First-principles data

Formula	Space group	Case	Method	Result	expt.
Sr3BiN	P63/mmc	-	r2SCAN shifted to the HSE06 gap + spin-orbit coupling	calculated optical absorption onset relative to Eg 0.18 eV; direct absorption edge (α = 10 μm⁻¹) 1.74 eV; direct absorption coefficient at 589 nm 18 per μm; η_max of an ideal 0.5 μm thick solar cell (direct transitions only) 21.1 %	-
Cs3NiF7	P4/mbm	-	hybrid DFT (HSE06)	calculated band gap 2.77 eV	-
Tl2AgRuCl6	C2/m	-	r2SCAN+rVV10	mean atoms-in-molecules (AIM) charge on Tl 0.78 e; mean atoms-in-molecules (AIM) charge on Ag 0.64 e; mean atoms-in-molecules (AIM) charge on Ru 1.19 e; mean atoms-in-molecules (AIM) charge on Cl -0.57 e	-
RbKPtS2	Imm2	-	r2SCAN+rVV10	SOC-corrected cohesive energy 3.78 eV per atom	-
C10H10ClNO4	P21/m	-	r2SCAN+rVV10	elastic constant C11 19.0 GPa; elastic constant C12 14.0 GPa; elastic constant C13 9.3 GPa; elastic constant C22 45.7 GPa; elastic constant C23 12.5 GPa; elastic constant C33 21.5 GPa	-
C6H12FeN8O8	P-1	-	r2SCAN+rVV10	effective mass of electrons along the crystallographic b axis 0.69 m0; electron effective mass at 6° from the normal to the ab plane 5.8 m0	-
NiPdSi2	Pmc21	-	DFT (r2SCAN)	λ at the reflectance dip 690 nm; minimum reflectance of the dip 46 %	-
YSc3Al4	Pmma	-	DFT (r2SCAN)	rigidity modulus 48.9 GPa; Young's modulus of elasticity 121 GPa; Poisson ratio 0.24; theoretical density 3.39 g/cm³; bulk modulus B 76.3 GPa; A^U 1.1	-
Sr2PdO4	Pbam	-	DFT (r2SCAN)	calculated band gap 0.85 eV	-
Pd2AuTe3	P-3m1	-	DFT (r2SCAN)	nearest-neighbour Pd–Te distance 2.61 angstrom; nearest-neighbour Pd–Au distance 2.88 angstrom	-
Ca2ScMoO6	P21/c	-	r2SCAN+U	NV (300 K) 7e+19 cm⁻³; splitting between the top valence band and the next same-spin band 0.15 eV; absolute VBM↑–VBM↓ separation 1.98 eV	-
C3H19NNa2O12P2	P-1	-	r2SCAN + spin-orbit coupling	valence-band spin splitting 0.00 meV; α (VB spin splitting) 0.00 eV Å; CB spin splitting 0.00 meV; SOC-induced spin-splitting parameter α (conduction band) 0.00 eV Å	-
La6CoRuSn2	I4/mmm	-	DFT (r2SCAN)	main component Vzz of the EFG tensor at Co 2.84 ×10²¹ V/m²; asymmetry parameter η of the Co EFG tensor 0.00; Co quadrupolar coupling constant CQ (absolute value) 28.9 MHz; highest Co NQR frequency 6.19 MHz; main component Vzz of the EFG tensor at Ru -1.33 ×10²¹ V/m²; asymmetry parameter η of the Ru EFG tensor 0.00	-
Mn2AlC	P63/mmc	-	DFT (r2SCAN)	mean ε2 over 800–2500 nm (interband only, no Drude term) 29	-
Sr3TiV2O9	C2	-	r2SCAN+U	average volume per atom 11.7 Å3/atom	-
NaMoP2O7	P21/c	-	r2SCAN+U	∂Eg/∂p 19.2 meV/GPa; calculated derivative of the band gap with respect to ln V -1.28 eV; calculated hydrostatic deformation potential of the lowest direct gap (dE/d ln V) -1.38 eV; d ln M/d ln V 0.03; bulk modulus B 66.5 GPa	-
Ca2PdGa3	Cm	-	DFT (r2SCAN)	bandwidth of hyperbolic dispersion 0.00 eV; mean ε2 over 800–2500 nm (interband only, no Drude term) 34	-
Pt5CuZn6	P2/m	-	DFT (r2SCAN)	calculated band gap including spin-orbit coupling 0.00 eV	-
filled skutterudite YFe4P12	-	-	DFT (r2SCAN)	compression modulus 166 GPa	bulk modulus 144 GPa (synchrotron powder XRD in diamond anvil cell to 10 GPa)
Hf3NbO	Pm-3m	-	DFT (r2SCAN)	plasma energy 4.62 eV; rms Fermi velocity ⟨v_F²⟩^(1/2) 5.44 ×10⁵ m/s; ρ0λ product 12.9 ×10⁻¹⁶ Ω m²	-
RbTl2MnCl5	I4/mcm	-	hybrid DFT (HSE06)	calculated band gap 4.02 eV	-
Nb2Cr4Al3C3	C2/c	-	DFT (r2SCAN)	⟨V_Bader⟩(Nb) 14.3 Å^3; ⟨V_Bader⟩(Cr) 11.3 Å^3; ⟨V_Bader⟩(Al) 13.5 Å^3; ⟨V_Bader⟩(C) 10.0 Å^3	-
LiSc3S4	Cmmm	-	DFT (r2SCAN)	ΔHf -2.09 eV per atom	-
Ba3(BO3)As	P63/mmc	-	r2SCAN + spin-orbit coupling	electronic band gap at the r2SCAN+SOC level 1.82 eV	-
Tl3PaU2Se6	C2/m	-	r2SCAN+rVV10	size of the spin moment per protactinium atom with spin-orbit interaction included 1.11 μ_B; size of the spin moment per uranium atom with spin-orbit interaction included 2.47 μ_B	-
C12H16Cl4N2O6Pd	P-1	-	r2SCAN+rVV10	compression modulus 19 GPa	-
FrF2	I4/mmm	-	DFT (r2SCAN)	electron effective mass along [001] 30 m0	-
NbVSe4	P2/m	-	r2SCAN+rVV10	average volume per atom 22.0 Å3/atom	-
La4SnBiTe2	P2/m	119Sn Mössbauer parameters	r2SCAN+rVV10	Sn isomer shift relative to CaSnO3 or SnO2 1.96 mm/s; Sn quadrupole splitting -0.14 mm/s; main component Vzz of the EFG tensor at Sn 1.64 ×10²¹ V/m²; asymmetry parameter η of the Sn EFG tensor 0.20	-
Na3InSb2	P21/c	-	r2SCAN+rVV10 shifted to the HSE06 gap	calculated optical absorption onset relative to Eg 0.24 eV; direct absorption edge (α = 10 μm⁻¹) 1.59 eV; direct absorption coefficient at 589 nm 26 per μm; η_max of an ideal 0.5 μm thick solar cell (direct transitions only) 24.2 %	-
La2NiPd4Ga3	P-4m2	-	DFT (r2SCAN)	PDOS(EF) of lanthanum 5d orbitals per eV per atom of La 0.77; PDOS(EF) of lanthanum 4f orbitals per eV per atom of La 0.096; PDOS(EF) of nickel 3d orbitals per eV per atom of Ni 0.89; PDOS(EF) of palladium 4d orbitals per eV per atom of Pd 0.33; PDOS(EF) of gallium 4s orbitals per eV per atom of Ga 0.069; PDOS(EF) of gallium 4p orbitals per eV per atom of Ga 0.66	-
C4H6Cl4N2Zr	P21/c	-	r2SCAN+rVV10	main component Vzz of the EFG tensor at Zr 3.09 ×10²¹ V/m²; asymmetry parameter η of the Zr EFG tensor 0.80; Zr quadrupolar coupling constant CQ (absolute value) 13.1 MHz; highest Zr NQR frequency 3.60 MHz	-